DFT results

vdW-DF-cx gives Cu3Au-type Cu3Pt a ΔHf of -0.13 eV atom⁻¹. As measured, it has a formation enthalpy of -43.19 kJ/mol (powder, direct synthesis calorimetry). GGA-PBE predicts that D022 Ni3V has a ΔHf of -0.25 eV atom⁻¹. revPBE+D3 predicts that Nb5Si3 (niobium silicide) (space group I4/mcm, No. 140) has a ΔHf of -0.80 eV atom⁻¹. As measured, it has a formation enthalpy of -116 kcal/mol (298 K). r2SCAN+D4 predicts that B19 PdTi has a ΔHf of -0.55 eV atom⁻¹. r2SCAN+D4 gives Heusler SnTiPd2 (space group Fm-3m, No. 225) a ΔHf of -0.63 eV atom⁻¹. revPBE gives pyrite CoS2 a ΔHf of -0.25 eV atom⁻¹. Experimentally, it has a formation enthalpy of -142 kJ/mol. HSE06+D3 gives Ni2LuB2C (space group I4/mmm, No. 139) a ΔHf of -0.52 eV atom⁻¹. optB88-vdW gives MAX-phase Ti2GeC a ΔHf of -0.86 eV atom⁻¹. vdW-DF3-opt2 gives delta-WC a ΔHf of -0.23 eV atom⁻¹. In the lab, it shows a formation enthalpy of -9.67 kcal/mol (α, 298.15 K). LAK predicts that Ru2Si3 (ruthenium silicide) (space group Pbcn, No. 60) has a ΔHf of -0.55 eV atom⁻¹. r2SCAN0 gives Eu3Sb4S9 (space group Pnma, No. 62) a ΔHf of -1.14 eV atom⁻¹. r2SCAN+D4 predicts that 1T-CrTe2 (space group P-3m1) has a ΔHf of -0.39 eV atom⁻¹. r2SCAN+rVV10, corrected for spin-orbit coupling gives Ba2NiWO6 (space group Fm-3m) a ΔHf of -2.69 eV atom⁻¹. revPBE gives delta-Y2S3 (space group P21/m) a ΔHf of -2.04 eV atom⁻¹. In the lab, it shows a formation enthalpy of -1180 kJ/mol (298 K). revTPSS predicts that MnP-type CoP has a ΔHf of -0.63 eV atom⁻¹. Measurements on it find a formation enthalpy of -35 kcal/mol (298 K). optB88-vdW gives Cs2MgGe3Se8 (space group P212121) a ΔHf of -0.75 eV atom⁻¹. PBE+D3 gives C16 NiZr2 (space group I4/mcm, No. 140) a ΔHf of -0.35 eV atom⁻¹. When it is measured, the formation enthalpy is -112 kJ/mol (powder, calorimetry). rev-vdW-DF2 predicts that Sb2O5 (space group C2/c) has a ΔHf of -1.32 eV atom⁻¹. In the lab, Sb2O5 (C2/c) shows a formation enthalpy of -1.42 eV/atom (298 K). r²SCAN predicts that HgSb4S8 (space group C2/c, No. 15) has a ΔHf of -0.28 eV atom⁻¹. HSE06+D3 predicts that Ag5IO6 (space group R-3c, No. 167) has a ΔHf of -0.14 eV atom⁻¹. BEEF-vdW gives RbTbSe2 (rubidium terbium selenide) (space group R-3m, No. 166) a ΔHf of -1.77 eV atom⁻¹. HSE06+D3 predicts that double perovskite EuBa2SbO6 has a ΔHf of -2.72 eV atom⁻¹. r²SCAN gives intermetallic Sc5Pb3 (space group P63/mcm, No. 193) a ΔHf of -0.60 eV atom⁻¹. Experimentally, it has a formation enthalpy of -490.4 kJ/mol, or -0.6353 eV/atom (high-temperature direct synthesis calorimetry). r²SCAN predicts that fluorite-type PbF2 has a ΔHf of -2.56 eV atom⁻¹. Experiment gives it a formation enthalpy of -161.6 kcal/mol (β, 298 K). HSE06, corrected for spin-orbit coupling gives Ir2S3 (iridium sulfide) (space group Pbcn, No. 60) a ΔHf of -0.57 eV atom⁻¹. In the lab, Ir2S3 (Pbcn) shows a formation enthalpy of -56 kcal/mol (298 K). GGA-PBEsol gives rutile MnF2 (space group P42/mnm) a ΔHf of -2.22 eV atom⁻¹. As measured, it has a formation enthalpy of -189 kcal/mol, or -2.73 eV/atom (single crystal, 298 K). HSE06+D3 gives intermetallic LuIr2 (space group Fd-3m, No. 227) a ΔHf of -0.86 eV atom⁻¹. GGA-PBEsol gives rhombohedral Bi2Se3 (space group R-3m) a ΔHf of -0.38 eV atom⁻¹. Experimentally, Bi2Se3 (R-3m) has a formation enthalpy of -140.2 kJ/mol. SCAN gives alpha-MoO3 (space group Pnma) a ΔHf of -2.06 eV atom⁻¹. Experiment gives MoO3 (Pnma) a formation enthalpy of -745 kJ/mol (orthorhombic, 298 K). SCAN predicts that B1 CaS has a ΔHf of -2.47 eV atom⁻¹. When CaS (Fm-3m) is measured, the formation enthalpy is -482 kJ/mol (cubic). HSE predicts that SrFe2As2 (strontium iron arsenide) (space group I4/mmm, No. 139) has a ΔHf of -0.69 eV atom⁻¹. revPBE+D3 gives K4Nb6O17 (potassium niobium oxide) (space group Pna21, No. 33) a ΔHf of -2.48 eV atom⁻¹.